crystal	symmetry	system	functional	volume [Å^3/atom]	observed
GeC	No. 6	uniaxial [100] strain of -1%	r²SCAN	12	-
21R-SiC	-	+1% (0001) biaxial strain	GGA-PBEsol	11	unstrained SiC (P3m1): volume = 10.34 Å³/atom (diffraction)
strontium scandium rhenium oxide Sr2ScReO6	No. 225	-	GGA-PBEsol	13	-
potassium lithium lutetium chloride K2LiLuCl6	No. 166	-	DFT-LDA	24	-
scandium tin silicide ScSn3Si4	No. 221	-	GGA-PBE	22	-
cobalt nickel silicide Co3NiSi8	No. 12	+2.4% (100) biaxial strain	PET-OMat-S (machine-learned potential)	13	-
ordered PbS0.5Se0.5	No. 123	-	DFT-LDA	26	-
Hf3GeO8	No. 38	-	GGA-PBEsol	11	-